Calculated properties

- MgYLa4 (space group P4/mmm): r²SCAN V/N 35 Å^3/atom
- PuTl3Sb2S6 (space group P-1): r2SCAN+rVV10 V/N 27 Å^3/atom
- TaNb4V (space group P-3m1): r²SCAN V/N 17 Å^3/atom
- Sn2KRbSb2 (space group P3m1): r2SCAN+rVV10 V/N 37 Å^3/atom
- RbPbIBr2 (space group P4/mbm): r2SCAN+rVV10 V/N 40 Å^3/atom
- C6H8B2O4 (space group P-1): r2SCAN+rVV10 V/N 9 Å^3/atom; vs expt.: volume = 9.30 Å³/atom (293 K, diffraction)
- InK6S4 (space group P63mc): r2SCAN+rVV10 V/N 31 Å^3/atom
- Ca2Rb3H4F3 (space group Immm): r²SCAN V/N 20 Å^3/atom
- TiNiGa (space group P63/mmc): r²SCAN V/N 14 Å^3/atom; vs expt.: TiNiGa (P-62m): volume = 14.08 Å³/atom (diffraction)
- MgSi2 (space group R-3m): r²SCAN V/N 19 Å^3/atom
- RbFrS2 (space group Imm2): r2SCAN+rVV10 V/N 40 Å^3/atom
- GaAuPd4 (space group Cmmm): r²SCAN V/N 15 Å^3/atom
- Ni4LuB (space group P6/mmm): r²SCAN V/N 12 Å^3/atom
- Co3O5F (space group Pmn21): r2SCAN+U V/N 9 Å^3/atom
- Zn4Ni3 (space group P63/m): r²SCAN V/N 12 Å^3/atom
- ScPt6Ga (space group P4/mmm): r²SCAN V/N 15 Å^3/atom
- YAl3Ge3 (space group R-3): r²SCAN V/N 22 Å^3/atom
- Mg3Ag2Sn (space group P4/mmm): r²SCAN V/N 20 Å^3/atom
- Bi2Au9Sr (space group R-3m): r²SCAN V/N 21 Å^3/atom
- SrHI2 (space group C2/m): r2SCAN+rVV10 V/N 35 Å^3/atom
- Zr2UNa2S6 (space group C2/m): r²SCAN V/N 23 Å^3/atom
- GaCoSc2 (space group Fm-3m): r²SCAN V/N 17 Å^3/atom
- Rh2VHf3 (space group P4/mmm): r²SCAN V/N 18 Å^3/atom
- PuCe3K3O8 (space group R-3m): r2SCAN+U V/N 19 Å^3/atom